HfZrTi2O8 (space group C222) by PBE0 → calculated bandgap energy 4.43 eV
ordered In₂S₂.₅Se₀.₅ (space group No. 5) by HSE06@PBE (remark: doubtful: the step to a band edge, which was taken from another method's bands, may not hold here) → calculated bandgap energy 1.32 eV
CaCd₂Sb₂ (space group No. 164) by B3LYP (remark: doubtful: the step to a band edge, which was taken from another method's bands, may not hold here) → calculated bandgap energy 1.05 eV
ilmenite-type manganese metagermanate (space group No. 148), under uniaxial strain of -2% in the [0001] direction by DFT (PBEsol) (remark: doubtful) → calculated bandgap energy 0.87 eV
zinc-blende GaN (space group F-43m) by DFT (LDA) → calculated bandgap energy 1.55 eV [experiment: band gap 3.3 eV (zincblende, low temperature)]
AlP₂Sc (space group No. 156), pressurized to 4 GPa by GW (G₀W₀@PBEsol) → calculated bandgap energy 2.47 eV
MoN (molybdenum mononitride) (space group No. 194), +3% shear deformation between [11-20] and [1-100] by DFT (PBE) → calculated bandgap energy 0.00 eV [experiment: unstrained MoN (P63mc): band gap 0 eV (a metal, no gap)]
Ba₃O₁₂PbSn₄ (space group No. 25) by DFT (PBE) → calculated bandgap energy 1.36 eV
Mg3ZnCd2S3Se3 (space group Cm), +3% uniaxial strain along [010], other dimensions held by DFT (PBEsol) → calculated bandgap energy 1.43 eV
β-mercury(I) molybdate by DFT (LDA) → calculated bandgap energy 1.82 eV
K4PbI6 (space group Pbam) by HSE06@PBE → calculated bandgap energy 3.85 eV
ordered Ga₀.₅Al₀.₅P₀.₂₅Sb₀.₇₅ (space group No. 6), ε_biax = +2.25% in the (001) plane by DFT (PBEsol) (remark: doubtful: the gap is so narrow that the bands may be crossed or inverted) → calculated bandgap energy 0.07 eV